First-principles data

Task: estimate the revTPSS result for rhombohedral LaCuO3 (ε_[0001] = -1%, uniaxial).
Answer: density of states within about 0.2 eV of the Fermi level 0.263 states/eV per atom

Q: What does EAM (force field) give for mu-Ta7Co6 (under an applied pressure of 3 GPa)?
A: The volume is 14.3 Å³/atom.

Q: What does HSE06+D3 give for C6H4BBrO2 (C2/c, no. 15) ((001) in-plane biaxial strain of -0.75%)?
A: The calculated band gap is 4.78 eV.

Task: estimate the vdW-DF2 result for PtAgO2 (P2/m).
Answer: volume 15.1 Å³/atom

Q: What does GFN1-xTB (tight binding) give for TiSnPt2S8 (C2/m, no. 12)?
A: The volume is 19.0 Å³/atom.

When PtS2 (P-3m1) at ambient pressure is measured, the band gap is 0.95 eV.
Task: estimate the DD-r2SCANH result for PtS2 (R-3m, no. 166) (under an applied pressure of 4 GPa).
Answer: calculated band gap 1.54 eV

Measurements on TiPt3 (Pm-3m) find a volume of 14.80 Å³/atom (diffraction).
Task: estimate the rMS-RPBEl result for L12 TiPt3.
Answer: volume 14.9 Å³/atom

Q: What does HSE06 hybrid DFT give for BiRhF6 (R-3, no. 148)?
A: The volume is 16.2 Å³/atom.

Q: What does r2SCAN meta-GGA give for YSc3O6 (R-3)?
A: The volume is 13.2 Å³/atom.

Q: What does GGA-PBEsol give for Li3CuI4 (Amm2)?
A: The lowest optical phonon at the zone centre (negative if imaginary) is 28.43 cm⁻¹, the mean electronic relative permittivity is 3.935 and the long-wavelength refractive index (mean over directions) is 1.984.

Task: estimate the GGA-PBEsol result for AlGa3Sb2As2 (R3m, no. 160).
Answer: shear modulus (Hill average) 33.98 GPa, Young's modulus (Hill average) 85.59 GPa, elastic constant C11 109.4 GPa, elastic constant C12 38.03 GPa, elastic constant C13 29.74 GPa and elastic constant C33 120.1 GPa

Task: estimate the GGA-PBEsol result for Ba2In2O5 (Ima2) (-2% uniaxial strain along [010]).
Answer: electron effective mass 0.25 m_e